Calculated properties

Ni2Co3Pd2 in R3m by SevenNet-0 (machine-learned potential) => energy of formation 0.10 eV/atom
Cu4ZnHgGe2S2Se6 in Cm, +3% biaxial strain in the (001) plane, other dimensions held by DFT-r2SCAN => energy relative to the unstrained cell 17.13 meV/atom, mean in-plane stress, positive in tension 4.106 GPa
VNa2KO4 in I-42m by PET-MAD-S 1.6 (machine-learned potential) => elastic constant C44 21.23 GPa, Poisson's ratio (Hill average) 0.309, longitudinal speed of sound in a polycrystal 5.124 km/s, transverse speed of sound in a polycrystal 2.692 km/s, elastic Debye temperature 364.4 K
Ti3HfC4 in Cmmm, -2% biaxial strain in the (001) plane by GFN1-xTB (tight binding) => volume 10.1 Å³/atom
CdHg4Se2Te3 in C2/m by SevenNet-0 (machine-learned potential) => energy of formation -0.12 eV/atom
Si2CN4 in Aea2, -1.5% biaxial strain in the (010) plane by HSE06+BSE => binding energy of the lowest direct exciton 1.345 eV, refractive index at 589 nm with excitons 1.879
Cu4CdCaO6 in Pmm2 by MACE-MPA-0 (machine-learned potential) => shear modulus (Hill average) 25.55 GPa, Young's modulus (Hill average) 68.57 GPa, Poisson's ratio (Hill average) 0.342, longitudinal speed of sound in a polycrystal 4.402 km/s, transverse speed of sound in a polycrystal 2.159 km/s, elastic Debye temperature 309.5 K
Cu5Ag in R32 by r2SCAN+rVV10 => density of states within about 0.2 eV of the Fermi level 0.313 states/eV per atom
Hg2PdMg4 in R-3m by DFT-HSE06 => energy of formation -0.40 eV/atom
elemental phosphorus (P) in Pm-3m, at 10 GPa by HSE06+D3(BJ) => volume 12.6 Å³/atom; vs experimental value: P (Cmce) at ambient pressure: volume = 19.03 Å³/atom (293 K, diffraction)
Ni5IrWTa in Amm2 by DFT-r2SCAN => volume 12.4 Å³/atom
VCu3SSe3 in R3m by DFT-PBEsol => lowest optical phonon at the zone centre (negative if imaginary) 76.30 cm⁻¹, mean electronic relative permittivity 8.562, long-wavelength refractive index (mean over directions) 2.926
CdPb4Te5 in C2/m by DFT (LDA) (remark: doubtful: it includes the strain energy of another functional's geometry) => energy of formation -0.33 eV/atom
Sc3As2Se in C2/c by DFT (LDA) (remark: doubtful: it includes the strain energy of another functional's geometry) => energy of formation -1.64 eV/atom
Tl3RbI4 in Cmmm by DFT-r2SCAN => volume 45.5 Å³/atom
MnIr in P4/mmm, +1% biaxial strain in the (001) plane by DFT (LDA) => volume 12.4 Å³/atom; vs experimental value: unstrained MnIr (P4/mmm): volume = 13.53 Å³/atom (diffraction)